DFT results

With r2SCAN meta-GGA, we obtain for Mg2SnGeN4 in I-42m a lattice thermal conductivity along the a axis at 300 K from the Boltzmann transport equation with r2SCAN of 61.04 W/mK, a κph(300 K) parallel to b from the Peierls–Boltzmann equation at the r²SCAN level of 61.04 W/mK, a lattice thermal conductivity κL in the c direction at 300 K from the phonon BTE with the r2SCAN functional of 45.83 W/mK, a Λ50 at 300 K (phonon BTE, r2SCAN) of 228.2 nm, a r2SCAN-BTE orientationally averaged lattice thermal conductivity at 300 K in the isotopically pure limit of 64.81 W/mK and a fractional four-phonon contribution to the inverse lifetime of heat-carrying phonons at 300 K from Boltzmann transport theory at the r2SCAN level of 1.9 %.
With r2SCAN meta-GGA, we obtain for Mg2Ge3O8 in C2/m a lattice thermal conductivity along the a axis at 300 K from the Boltzmann transport equation with r2SCAN of 14.44 W/mK, a κph(300 K) parallel to b from the Peierls–Boltzmann equation at the r²SCAN level of 18.50 W/mK, a lattice thermal conductivity κL in the c direction at 300 K from the phonon BTE with the r2SCAN functional of 24.26 W/mK, a Λ50 at 300 K (phonon BTE, r2SCAN) of 82.4 nm, a r2SCAN-BTE orientationally averaged lattice thermal conductivity at 300 K in the isotopically pure limit of 19.46 W/mK and a fractional four-phonon contribution to the inverse lifetime of heat-carrying phonons at 300 K from Boltzmann transport theory at the r2SCAN level of 2.5 %.
With r2SCAN meta-GGA, we obtain for Zn2VN3 in Cmc21 a lattice thermal conductivity along the a axis at 300 K from the Boltzmann transport equation with r2SCAN of 27.19 W/mK, a κph(300 K) parallel to b from the Peierls–Boltzmann equation at the r²SCAN level of 27.05 W/mK, a lattice thermal conductivity κL in the c direction at 300 K from the phonon BTE with the r2SCAN functional of 28.70 W/mK, a Λ50 at 300 K (phonon BTE, r2SCAN) of 292.1 nm, a r2SCAN-BTE orientationally averaged lattice thermal conductivity at 300 K in the isotopically pure limit of 28.63 W/mK and a fractional four-phonon contribution to the inverse lifetime of heat-carrying phonons at 300 K from Boltzmann transport theory at the r2SCAN level of 6.0 %.
Calculations on LaCrSe3 in Pnma with r2SCAN meta-GGA (remark: without scattering by spins) yield a lattice thermal conductivity along the a axis at 300 K from the Boltzmann transport equation with r2SCAN of 2.30 W/mK, a κph(300 K) parallel to b from the Peierls–Boltzmann equation at the r²SCAN level of 4.77 W/mK, a lattice thermal conductivity κL in the c direction at 300 K from the phonon BTE with the r2SCAN functional of 2.23 W/mK, a r2SCAN-BTE orientationally averaged lattice thermal conductivity at 300 K in the isotopically pure limit of 3.17 W/mK and a largest principal value of the r2SCAN BTE lattice thermal conductivity tensor at 300 K of 4.77 W/mK.
With r2SCAN meta-GGA, we obtain for Sr3GeO in Pnma a lattice thermal conductivity along the a axis at 300 K from the Boltzmann transport equation with r2SCAN of 1.94 W/mK, a κph(300 K) parallel to b from the Peierls–Boltzmann equation at the r²SCAN level of 2.00 W/mK, a lattice thermal conductivity κL in the c direction at 300 K from the phonon BTE with the r2SCAN functional of 2.10 W/mK, a Λ50 at 300 K (phonon BTE, r2SCAN) of 9.7 nm, a r2SCAN-BTE orientationally averaged lattice thermal conductivity at 300 K in the isotopically pure limit of 2.03 W/mK and a fractional four-phonon contribution to the inverse lifetime of heat-carrying phonons at 300 K from Boltzmann transport theory at the r2SCAN level of 11.9 %.
With r2SCAN meta-GGA, we obtain for Al4CO4 in Cmc21 a lattice thermal conductivity along the a axis at 300 K from the Boltzmann transport equation with r2SCAN of 59.76 W/mK, a κph(300 K) parallel to b from the Peierls–Boltzmann equation at the r²SCAN level of 37.05 W/mK, a lattice thermal conductivity κL in the c direction at 300 K from the phonon BTE with the r2SCAN functional of 46.25 W/mK, a Λ50 at 300 K (phonon BTE, r2SCAN) of 199.1 nm, a r2SCAN-BTE orientationally averaged lattice thermal conductivity at 300 K in the isotopically pure limit of 47.77 W/mK and a fractional four-phonon contribution to the inverse lifetime of heat-carrying phonons at 300 K from Boltzmann transport theory at the r2SCAN level of 3.3 %.
Calculations on Ag2CdGeTe4 in I-4 with r2SCAN meta-GGA yield a lattice thermal conductivity along the a axis at 300 K from the Boltzmann transport equation with r2SCAN of 1.09 W/mK, a κph(300 K) parallel to b from the Peierls–Boltzmann equation at the r²SCAN level of 1.09 W/mK, a lattice thermal conductivity κL in the c direction at 300 K from the phonon BTE with the r2SCAN functional of 1.07 W/mK, a Λ50 at 300 K (phonon BTE, r2SCAN) of 57.7 nm, a r2SCAN-BTE orientationally averaged lattice thermal conductivity at 300 K in the isotopically pure limit of 1.09 W/mK and a fractional four-phonon contribution to the inverse lifetime of heat-carrying phonons at 300 K from Boltzmann transport theory at the r2SCAN level of 28.9 %.
Calculations on Ba4InTaO8 in Cmmm with r2SCAN meta-GGA yield a lattice thermal conductivity along the a axis at 300 K from the Boltzmann transport equation with r2SCAN of 3.57 W/mK, a κph(300 K) parallel to b from the Peierls–Boltzmann equation at the r²SCAN level of 2.65 W/mK, a lattice thermal conductivity κL in the c direction at 300 K from the phonon BTE with the r2SCAN functional of 3.44 W/mK, a Λ50 at 300 K (phonon BTE, r2SCAN) of 23.9 nm, a r2SCAN-BTE orientationally averaged lattice thermal conductivity at 300 K in the isotopically pure limit of 3.22 W/mK and a fractional four-phonon contribution to the inverse lifetime of heat-carrying phonons at 300 K from Boltzmann transport theory at the r2SCAN level of 14.3 %.
Calculations on Cu2GaAlS4 in I-4 with r2SCAN meta-GGA yield a lattice thermal conductivity along the a axis at 300 K from the Boltzmann transport equation with r2SCAN of 8.35 W/mK, a κph(300 K) parallel to b from the Peierls–Boltzmann equation at the r²SCAN level of 8.35 W/mK, a lattice thermal conductivity κL in the c direction at 300 K from the phonon BTE with the r2SCAN functional of 7.97 W/mK, a Λ50 at 300 K (phonon BTE, r2SCAN) of 296.0 nm, a r2SCAN-BTE orientationally averaged lattice thermal conductivity at 300 K in the isotopically pure limit of 8.25 W/mK and a fractional four-phonon contribution to the inverse lifetime of heat-carrying phonons at 300 K from Boltzmann transport theory at the r2SCAN level of 12.2 %.
With r2SCAN meta-GGA, we obtain for YAG (Y3Al5O12) in Ia-3d a lattice thermal conductivity along the a axis at 300 K from the Boltzmann transport equation with r2SCAN of 9.63 W/mK, a κph(300 K) parallel to b from the Peierls–Boltzmann equation at the r²SCAN level of 9.63 W/mK, a lattice thermal conductivity κL in the c direction at 300 K from the phonon BTE with the r2SCAN functional of 9.63 W/mK, a Λ50 at 300 K (phonon BTE, r2SCAN) of 177.6 nm, a r2SCAN-BTE orientationally averaged lattice thermal conductivity at 300 K in the isotopically pure limit of 9.69 W/mK and a fractional four-phonon contribution to the inverse lifetime of heat-carrying phonons at 300 K from Boltzmann transport theory at the r2SCAN level of 1.9 %. As measured, Y3Al5O12 (Ia-3d) has a thermal conductivity of 10.7 W/(m K) (garnet, ceramic, 298 K) and a thermal conductivity of 10.1 W/(m K) (garnet, 298 K, undoped).
With r2SCAN meta-GGA, we obtain for Ca4Sb2O9 in P-3c1 a lattice thermal conductivity along the a axis at 300 K from the Boltzmann transport equation with r2SCAN of 5.64 W/mK, a κph(300 K) parallel to b from the Peierls–Boltzmann equation at the r²SCAN level of 5.64 W/mK, a lattice thermal conductivity κL in the c direction at 300 K from the phonon BTE with the r2SCAN functional of 5.57 W/mK, a Λ50 at 300 K (phonon BTE, r2SCAN) of 43.2 nm, a r2SCAN-BTE orientationally averaged lattice thermal conductivity at 300 K in the isotopically pure limit of 5.65 W/mK and a fractional four-phonon contribution to the inverse lifetime of heat-carrying phonons at 300 K from Boltzmann transport theory at the r2SCAN level of 3.5 %.
Calculations on Cu3VTe4 in P-43m with r2SCAN meta-GGA yield a lattice thermal conductivity along the a axis at 300 K from the Boltzmann transport equation with r2SCAN of 6.37 W/mK, a κph(300 K) parallel to b from the Peierls–Boltzmann equation at the r²SCAN level of 6.37 W/mK, a lattice thermal conductivity κL in the c direction at 300 K from the phonon BTE with the r2SCAN functional of 6.37 W/mK, a Λ50 at 300 K (phonon BTE, r2SCAN) of 99.7 nm, a r2SCAN-BTE orientationally averaged lattice thermal conductivity at 300 K in the isotopically pure limit of 6.51 W/mK and a fractional four-phonon contribution to the inverse lifetime of heat-carrying phonons at 300 K from Boltzmann transport theory at the r2SCAN level of 11.9 %.
With r2SCAN meta-GGA, we obtain for ZnSnAsP in I212121 a lattice thermal conductivity along the a axis at 300 K from the Boltzmann transport equation with r2SCAN of 24.03 W/mK, a κph(300 K) parallel to b from the Peierls–Boltzmann equation at the r²SCAN level of 25.03 W/mK, a lattice thermal conductivity κL in the c direction at 300 K from the phonon BTE with the r2SCAN functional of 22.66 W/mK, a Λ50 at 300 K (phonon BTE, r2SCAN) of 695.0 nm, a r2SCAN-BTE orientationally averaged lattice thermal conductivity at 300 K in the isotopically pure limit of 24.71 W/mK and a fractional four-phonon contribution to the inverse lifetime of heat-carrying phonons at 300 K from Boltzmann transport theory at the r2SCAN level of 10.6 %. In experiments on ZnSnAsP (alloy, I-42d), the thermal conductivity is 2.3 W/(m K) (300 K, flash thermal diffusivity).
Calculations on MgHgZn2S4 in I-42m with r2SCAN meta-GGA yield a lattice thermal conductivity along the a axis at 300 K from the Boltzmann transport equation with r2SCAN of 3.88 W/mK, a κph(300 K) parallel to b from the Peierls–Boltzmann equation at the r²SCAN level of 3.88 W/mK, a lattice thermal conductivity κL in the c direction at 300 K from the phonon BTE with the r2SCAN functional of 2.88 W/mK, a Λ50 at 300 K (phonon BTE, r2SCAN) of 77.9 nm, a r2SCAN-BTE orientationally averaged lattice thermal conductivity at 300 K in the isotopically pure limit of 3.63 W/mK and a fractional four-phonon contribution to the inverse lifetime of heat-carrying phonons at 300 K from Boltzmann transport theory at the r2SCAN level of 26.5 %.
Calculations on Mg2TeSe in R3m with r²SCAN+rVV10 yield a lattice thermal conductivity along the a axis at 300 K from the Boltzmann transport equation with r2SCAN of 13.10 W/mK, a κph(300 K) parallel to b from the Peierls–Boltzmann equation at the r²SCAN level of 13.10 W/mK, a lattice thermal conductivity κL in the c direction at 300 K from the phonon BTE with the r2SCAN functional of 10.39 W/mK, a Λ50 at 300 K (phonon BTE, r2SCAN) of 83.0 nm, a r2SCAN-BTE orientationally averaged lattice thermal conductivity at 300 K in the isotopically pure limit of 12.92 W/mK and a fractional four-phonon contribution to the inverse lifetime of heat-carrying phonons at 300 K from Boltzmann transport theory at the r2SCAN level of 16.0 %.
With r²SCAN+rVV10, we obtain for In5As3S3 in Pmm2 a lattice thermal conductivity along the a axis at 300 K from the Boltzmann transport equation with r2SCAN of 6.33 W/mK, a κph(300 K) parallel to b from the Peierls–Boltzmann equation at the r²SCAN level of 2.32 W/mK, a lattice thermal conductivity κL in the c direction at 300 K from the phonon BTE with the r2SCAN functional of 3.33 W/mK, a Λ50 at 300 K (phonon BTE, r2SCAN) of 65.4 nm, a r2SCAN-BTE orientationally averaged lattice thermal conductivity at 300 K in the isotopically pure limit of 4.01 W/mK and a fractional four-phonon contribution to the inverse lifetime of heat-carrying phonons at 300 K from Boltzmann transport theory at the r2SCAN level of 32.5 %.
Calculations on Zr3SnO8 in P-43m with r2SCAN meta-GGA yield a lattice thermal conductivity along the a axis at 300 K from the Boltzmann transport equation with r2SCAN of 4.17 W/mK, a κph(300 K) parallel to b from the Peierls–Boltzmann equation at the r²SCAN level of 4.17 W/mK, a lattice thermal conductivity κL in the c direction at 300 K from the phonon BTE with the r2SCAN functional of 4.17 W/mK, a Λ50 at 300 K (phonon BTE, r2SCAN) of 6.3 nm, a r2SCAN-BTE orientationally averaged lattice thermal conductivity at 300 K in the isotopically pure limit of 4.19 W/mK and a fractional four-phonon contribution to the inverse lifetime of heat-carrying phonons at 300 K from Boltzmann transport theory at the r2SCAN level of 11.3 %.
With r²SCAN+rVV10, we obtain for chalcopyrite-type ZnSnP2 a lattice thermal conductivity along the a axis at 300 K from the Boltzmann transport equation with r2SCAN of 40.19 W/mK, a κph(300 K) parallel to b from the Peierls–Boltzmann equation at the r²SCAN level of 40.19 W/mK, a lattice thermal conductivity κL in the c direction at 300 K from the phonon BTE with the r2SCAN functional of 41.42 W/mK, a Λ50 at 300 K (phonon BTE, r2SCAN) of 443.7 nm, a r2SCAN-BTE orientationally averaged lattice thermal conductivity at 300 K in the isotopically pure limit of 46.81 W/mK and a fractional four-phonon contribution to the inverse lifetime of heat-carrying phonons at 300 K from Boltzmann transport theory at the r2SCAN level of 15.7 %. When ZnSnP2 (I-42d) is measured, the thermal conductivity is 4.2 W/(m K) (polycrystal, 300 K, flash thermal diffusivity).
With r²SCAN+rVV10, we obtain for Ga2SnTe in I-42d a lattice thermal conductivity along the a axis at 300 K from the Boltzmann transport equation with r2SCAN of 9.71 W/mK, a κph(300 K) parallel to b from the Peierls–Boltzmann equation at the r²SCAN level of 9.71 W/mK, a lattice thermal conductivity κL in the c direction at 300 K from the phonon BTE with the r2SCAN functional of 8.45 W/mK, a Λ50 at 300 K (phonon BTE, r2SCAN) of 142.1 nm, a r2SCAN-BTE orientationally averaged lattice thermal conductivity at 300 K in the isotopically pure limit of 9.46 W/mK and a fractional four-phonon contribution to the inverse lifetime of heat-carrying phonons at 300 K from Boltzmann transport theory at the r2SCAN level of 13.4 %.
Calculations on Ga4SiSb2Te in I-42m with r²SCAN+rVV10 yield a lattice thermal conductivity along the a axis at 300 K from the Boltzmann transport equation with r2SCAN of 13.62 W/mK, a κph(300 K) parallel to b from the Peierls–Boltzmann equation at the r²SCAN level of 13.62 W/mK, a lattice thermal conductivity κL in the c direction at 300 K from the phonon BTE with the r2SCAN functional of 11.92 W/mK, a Λ50 at 300 K (phonon BTE, r2SCAN) of 140.0 nm, a r2SCAN-BTE orientationally averaged lattice thermal conductivity at 300 K in the isotopically pure limit of 13.37 W/mK and a fractional four-phonon contribution to the inverse lifetime of heat-carrying phonons at 300 K from Boltzmann transport theory at the r2SCAN level of 11.8 %.
Calculations on lead-tin yellow type I (Pb2SnO4) in P42/mbc with r2SCAN meta-GGA yield a lattice thermal conductivity along the a axis at 300 K from the Boltzmann transport equation with r2SCAN of 2.47 W/mK, a κph(300 K) parallel to b from the Peierls–Boltzmann equation at the r²SCAN level of 2.47 W/mK, a lattice thermal conductivity κL in the c direction at 300 K from the phonon BTE with the r2SCAN functional of 4.39 W/mK, a Λ50 at 300 K (phonon BTE, r2SCAN) of 46.0 nm, a r2SCAN-BTE orientationally averaged lattice thermal conductivity at 300 K in the isotopically pure limit of 3.15 W/mK and a fractional four-phonon contribution to the inverse lifetime of heat-carrying phonons at 300 K from Boltzmann transport theory at the r2SCAN level of 17.5 %.
With r²SCAN+rVV10, we obtain for AgInSnSe4 in I-4 a lattice thermal conductivity along the a axis at 300 K from the Boltzmann transport equation with r2SCAN of 1.59 W/mK, a κph(300 K) parallel to b from the Peierls–Boltzmann equation at the r²SCAN level of 1.59 W/mK, a lattice thermal conductivity κL in the c direction at 300 K from the phonon BTE with the r2SCAN functional of 2.16 W/mK, a Λ50 at 300 K (phonon BTE, r2SCAN) of 56.5 nm, a r2SCAN-BTE orientationally averaged lattice thermal conductivity at 300 K in the isotopically pure limit of 1.79 W/mK and a fractional four-phonon contribution to the inverse lifetime of heat-carrying phonons at 300 K from Boltzmann transport theory at the r2SCAN level of 22.8 %. Experimentally, AgInSnSe4 (alloy, I-42d) has a thermal conductivity of 0.47 W/(m K) (295 K).
Calculations on BaDy2O4 in Pnma with r2SCAN meta-GGA yield a lattice thermal conductivity along the a axis at 300 K from the Boltzmann transport equation with r2SCAN of 4.33 W/mK, a κph(300 K) parallel to b from the Peierls–Boltzmann equation at the r²SCAN level of 9.18 W/mK, a lattice thermal conductivity κL in the c direction at 300 K from the phonon BTE with the r2SCAN functional of 3.87 W/mK, a Λ50 at 300 K (phonon BTE, r2SCAN) of 34.9 nm, a r2SCAN-BTE orientationally averaged lattice thermal conductivity at 300 K in the isotopically pure limit of 5.82 W/mK and a fractional four-phonon contribution to the inverse lifetime of heat-carrying phonons at 300 K from Boltzmann transport theory at the r2SCAN level of 5.3 %.
With r2SCAN meta-GGA, we obtain for Ca4ZrTi3Ge4O20 in P-1 a lattice thermal conductivity along the a axis at 300 K from the Boltzmann transport equation with r2SCAN of 2.56 W/mK, a κph(300 K) parallel to b from the Peierls–Boltzmann equation at the r²SCAN level of 3.16 W/mK, a lattice thermal conductivity κL in the c direction at 300 K from the phonon BTE with the r2SCAN functional of 2.74 W/mK, a Λ50 at 300 K (phonon BTE, r2SCAN) of 13.2 nm, a r2SCAN-BTE orientationally averaged lattice thermal conductivity at 300 K in the isotopically pure limit of 2.79 W/mK and a fractional four-phonon contribution to the inverse lifetime of heat-carrying phonons at 300 K from Boltzmann transport theory at the r2SCAN level of 13.1 %.
With r²SCAN+rVV10, we obtain for MgAl2S4 in Pnma a lattice thermal conductivity along the a axis at 300 K from the Boltzmann transport equation with r2SCAN of 3.97 W/mK, a κph(300 K) parallel to b from the Peierls–Boltzmann equation at the r²SCAN level of 5.93 W/mK, a lattice thermal conductivity κL in the c direction at 300 K from the phonon BTE with the r2SCAN functional of 7.94 W/mK, a Λ50 at 300 K (phonon BTE, r2SCAN) of 38.4 nm, a r2SCAN-BTE orientationally averaged lattice thermal conductivity at 300 K in the isotopically pure limit of 6.02 W/mK and a fractional four-phonon contribution to the inverse lifetime of heat-carrying phonons at 300 K from Boltzmann transport theory at the r2SCAN level of 4.5 %.
With r2SCAN meta-GGA, we obtain for RbAgHfTe3 in P21/m a lattice thermal conductivity along the a axis at 300 K from the Boltzmann transport equation with r2SCAN of 0.50 W/mK, a κph(300 K) parallel to b from the Peierls–Boltzmann equation at the r²SCAN level of 1.43 W/mK, a lattice thermal conductivity κL in the c direction at 300 K from the phonon BTE with the r2SCAN functional of 0.64 W/mK, a Λ50 at 300 K (phonon BTE, r2SCAN) of 21.7 nm, a r2SCAN-BTE orientationally averaged lattice thermal conductivity at 300 K in the isotopically pure limit of 0.93 W/mK and a fractional four-phonon contribution to the inverse lifetime of heat-carrying phonons at 300 K from Boltzmann transport theory at the r2SCAN level of 11.3 %.
With r2SCAN meta-GGA, we obtain for ordered Cd0.5Zn0.5Te in I-42d a lattice thermal conductivity along the a axis at 300 K from the Boltzmann transport equation with r2SCAN of 5.66 W/mK, a κph(300 K) parallel to b from the Peierls–Boltzmann equation at the r²SCAN level of 5.66 W/mK, a lattice thermal conductivity κL in the c direction at 300 K from the phonon BTE with the r2SCAN functional of 5.20 W/mK, a Λ50 at 300 K (phonon BTE, r2SCAN) of 150.5 nm, a r2SCAN-BTE orientationally averaged lattice thermal conductivity at 300 K in the isotopically pure limit of 5.59 W/mK and a fractional four-phonon contribution to the inverse lifetime of heat-carrying phonons at 300 K from Boltzmann transport theory at the r2SCAN level of 18.3 %. As measured, Cd0.5Zn0.5Te (alloy, F-43m) has a thermal conductivity of 2.473 W/(m K) (295 K, photopyroelectric diffusivity and effusivity).
Calculations on SrZnCl4 in I41/a with r2SCAN meta-GGA yield a lattice thermal conductivity along the a axis at 300 K from the Boltzmann transport equation with r2SCAN of 1.48 W/mK, a κph(300 K) parallel to b from the Peierls–Boltzmann equation at the r²SCAN level of 1.48 W/mK, a lattice thermal conductivity κL in the c direction at 300 K from the phonon BTE with the r2SCAN functional of 1.19 W/mK, a Λ50 at 300 K (phonon BTE, r2SCAN) of 14.6 nm, a r2SCAN-BTE orientationally averaged lattice thermal conductivity at 300 K in the isotopically pure limit of 1.40 W/mK and a fractional four-phonon contribution to the inverse lifetime of heat-carrying phonons at 300 K from Boltzmann transport theory at the r2SCAN level of 11.6 %.
Calculations on KPt2Se3 in R-3m with r²SCAN+rVV10 yield a lattice thermal conductivity along the a axis at 300 K from the Boltzmann transport equation with r2SCAN of 4.97 W/mK, a κph(300 K) parallel to b from the Peierls–Boltzmann equation at the r²SCAN level of 4.97 W/mK, a lattice thermal conductivity κL in the c direction at 300 K from the phonon BTE with the r2SCAN functional of 1.00 W/mK, a Λ50 at 300 K (phonon BTE, r2SCAN) of 64.9 nm, a r2SCAN-BTE orientationally averaged lattice thermal conductivity at 300 K in the isotopically pure limit of 3.71 W/mK and a fractional four-phonon contribution to the inverse lifetime of heat-carrying phonons at 300 K from Boltzmann transport theory at the r2SCAN level of 9.1 %.
With r2SCAN meta-GGA, we obtain for CdSb-type ZnAs a lattice thermal conductivity along the a axis at 300 K from the Boltzmann transport equation with r2SCAN of 2.87 W/mK, a κph(300 K) parallel to b from the Peierls–Boltzmann equation at the r²SCAN level of 3.56 W/mK, a lattice thermal conductivity κL in the c direction at 300 K from the phonon BTE with the r2SCAN functional of 3.47 W/mK, a Λ50 at 300 K (phonon BTE, r2SCAN) of 88.0 nm, a r2SCAN-BTE orientationally averaged lattice thermal conductivity at 300 K in the isotopically pure limit of 3.32 W/mK and a fractional four-phonon contribution to the inverse lifetime of heat-carrying phonons at 300 K from Boltzmann transport theory at the r2SCAN level of 8.3 %. Experimentally, it has a thermal conductivity of 2 W/(m K) (295 K, total conductivity measured at 2-400 K).
With r²SCAN+rVV10, we obtain for Al2BiP in I-42d a lattice thermal conductivity along the a axis at 300 K from the Boltzmann transport equation with r2SCAN of 24.11 W/mK, a κph(300 K) parallel to b from the Peierls–Boltzmann equation at the r²SCAN level of 24.11 W/mK, a lattice thermal conductivity κL in the c direction at 300 K from the phonon BTE with the r2SCAN functional of 20.39 W/mK, a Λ50 at 300 K (phonon BTE, r2SCAN) of 754.1 nm, a r2SCAN-BTE orientationally averaged lattice thermal conductivity at 300 K in the isotopically pure limit of 22.87 W/mK and a 4ph share of heat-carrying phonon scattering at T = 300 K in vdW-corrected r2SCAN of 9.5 %.
Calculations on Ra3Co(CN)3 in P63/m with r2SCAN meta-GGA yield a lattice thermal conductivity along the a axis at 300 K from the Boltzmann transport equation with r2SCAN of 2.14 W/mK, a κph(300 K) parallel to b from the Peierls–Boltzmann equation at the r²SCAN level of 2.14 W/mK, a lattice thermal conductivity κL in the c direction at 300 K from the phonon BTE with the r2SCAN functional of 4.07 W/mK, a Λ50 at 300 K (phonon BTE, r2SCAN) of 50.8 nm, a r2SCAN-BTE orientationally averaged lattice thermal conductivity at 300 K in the isotopically pure limit of 2.79 W/mK and a fractional four-phonon contribution to the inverse lifetime of heat-carrying phonons at 300 K from Boltzmann transport theory at the r2SCAN level of 15.0 %.